DFT results

We ran r²SCAN on monoclinic IrCrSi₂ (space group #14) and found that its largest local moment is 2.08 Bohr magnetons, its μ_0M_s is 0.00 T, its magnitude of the spin polarisation of the Fermi-level density of states is 0.00 % and its energy by which FM order is favored over the best competing order is -31 meV per magnetic atom.

We ran r2SCAN+U+rVV10 on monoclinic WV₂O₇ (space group #14) (remark: the magnetic order is undecided) and found that its largest local moment is 0.82 Bohr magnetons, its μ_0M_s is 0.21 T and its energy by which FM order is favored over the best competing order is 0.0 meV per magnetic atom.

When orthorhombic RuMg₃O₅ (space group #51) is calculated with r²SCAN (remark: the magnetic order is undecided), the largest local moment is 1.16 Bohr magnetons and the μ_0M_s is 0.00 T.

When tetragonal Co₂Li₂Na₄O₅ (space group #136) is calculated with HSE, the largest local moment is 2.33 Bohr magnetons, the μ_0M_s is 0.00 T and the energy by which FM order is favored over the best competing order is -95 meV per magnetic atom.

When Mg6Co5Zn (space group Imma) is calculated with GGA-PBEsol, the largest local moment is 1.47 Bohr magnetons, the μ_0M_s is 0.29 T, the magnitude of the spin polarisation of the Fermi-level density of states is 44 % and the energy by which FM order is favored over the best competing order is 6 meV per magnetic atom.

We ran r²SCAN on GeMo2N4 (space group Cm) (remark: the magnetic order is undecided) and found that its largest local moment is 0.48 Bohr magnetons, its μ_0M_s is 0.00 T, its magnitude of the spin polarisation of the Fermi-level density of states is 0.00 % and its energy by which FM order is favored over the best competing order is -1 meV per magnetic atom.

We ran r2SCAN+U on orthorhombic Cu₂LiO₂ (space group #62) and found that its largest local moment is 0.64 Bohr magnetons, its μ_0M_s is 0.00 T and its energy by which FM order is favored over the best competing order is -5 meV per magnetic atom. Experiment gives it an ordered moment of 0.85 μB (orthorhombic, for Cu, NMR and neutron diffraction).

We ran HSE on rhombohedral GaFe₃O₆ (space group #146) and found that its largest local moment is 3.97 Bohr magnetons, its μ_0M_s is 0.58 T and its energy by which FM order is favored over the best competing order is -160 meV per magnetic atom.

We ran r²SCAN on orthorhombic InMnSi (space group #62) and found that its largest local moment is 3.56 Bohr magnetons, its μ_0M_s is 0.00 T, its magnitude of the spin polarisation of the Fermi-level density of states is 0.00 % and its energy by which FM order is favored over the best competing order is -83 meV per magnetic atom.

We ran r2SCAN+U on tetragonal Nb₃Cr₂O₁₀ (space group #136) (remark: the magnetic order is undecided) and found that its largest local moment is 2.47 Bohr magnetons, its μ_0M_s is 0.49 T and its energy by which FM order is favored over the best competing order is -1 meV per magnetic atom.

We ran r²SCAN on orthorhombic Tc₄Al₆Sm₆Sr₉O₃₅ (space group #71) (remark: 4f moments left out) and found that its largest local moment is 1.38 Bohr magnetons, its μ_0M_s is 0.00 T and its energy by which FM order is favored over the best competing order is -390 meV per magnetic atom.

We ran r²SCAN on cubic Al₂FeCr (space group #225) and found that its largest local moment is 3.03 Bohr magnetons, its μ_0M_s is 0.74 T, its magnitude of the spin polarisation of the Fermi-level density of states is 37 % and its energy by which FM order is favored over the best competing order is 201 meV per magnetic atom.

We ran r2SCAN+rVV10 on MnSnS2 (space group Pmn21) and found that its largest local moment is 4.09 Bohr magnetons, its μ_0M_s is 0.00 T and its energy by which FM order is favored over the best competing order is -183 meV per magnetic atom.

We ran r²SCAN on ThMnZnSi (space group Cmcm) and found that its largest local moment is 3.47 Bohr magnetons, its μ_0M_s is 0.00 T, its magnitude of the spin polarisation of the Fermi-level density of states is 0.00 % and its energy by which FM order is favored over the best competing order is -125.6 meV per magnetic atom.

We ran r²SCAN on CuZr2O5 (space group P-1) and found that its largest local moment is 0.61 Bohr magnetons, its μ_0M_s is 0.00 T and its energy by which FM order is favored over the best competing order is -59.8 meV per magnetic atom.

We ran r2SCAN+rVV10 on triclinic FeNiCuKrS₄ (space group #2) (remark: the magnetic order is undecided) and found that its largest local moment is 1.89 Bohr magnetons, its μ_0M_s is 0.04 T and its magnitude of the spin polarisation of the Fermi-level density of states is 62 %.

We ran r2SCAN+U+rVV10 on CoMoF7 (space group P-1) and found that its largest local moment is 2.63 Bohr magnetons, its μ_0M_s is 0.00 T and its energy by which FM order is favored over the best competing order is -17 meV per magnetic atom.

We ran r²SCAN on orthorhombic AlCu₃MnB (space group #39) and found that its largest local moment is 3.72 Bohr magnetons, its μ_0M_s is 0.00 T and its magnitude of the spin polarisation of the Fermi-level density of states is 0.00 %.

When monoclinic V₂SiO₆ (space group #8) is calculated with r2SCAN+U, the largest local moment is 0.74 Bohr magnetons, the μ_0M_s is 0.00 T and the energy by which FM order is favored over the best competing order is -21 meV per magnetic atom.

We ran r²SCAN on hexagonal Ga₃Mn₄Mo₃Sc₂C₆ (space group #189) and found that its largest local moment is 2.87 Bohr magnetons, its μ_0M_s is 0.00 T, its magnitude of the spin polarisation of the Fermi-level density of states is 0.00 % and its energy by which FM order is favored over the best competing order is -23 meV per magnetic atom.

When hexagonal BiRhCo (space group #194) is calculated with r2SCAN+rVV10, the largest local moment is 1.20 Bohr magnetons, the μ_0M_s is 0.00 T, the magnitude of the spin polarisation of the Fermi-level density of states is 0.00 % and the energy by which FM order is favored over the best competing order is -22 meV per magnetic atom.

We ran r2SCAN+U on orthorhombic manganese(II) oxide (space group #29) and found that its largest local moment is 4.02 Bohr magnetons, its μ_0M_s is 0.00 T and its energy by which FM order is favored over the best competing order is -131 meV per magnetic atom. As measured, MnO (Fm-3m) has an ordered moment of 4.58 μB (for Mn).

When monoclinic RuSnTeO₇ (space group #5) is calculated with r2SCAN+rVV10, the largest local moment is 1.00 Bohr magnetons and the μ_0M_s is 0.00 T.

We ran r²SCAN on tetragonal Ta₂Sc₂N (space group #129) and found that its largest local moment is 0.56 Bohr magnetons, its μ_0M_s is 0.00 T and its magnitude of the spin polarisation of the Fermi-level density of states is 1 %.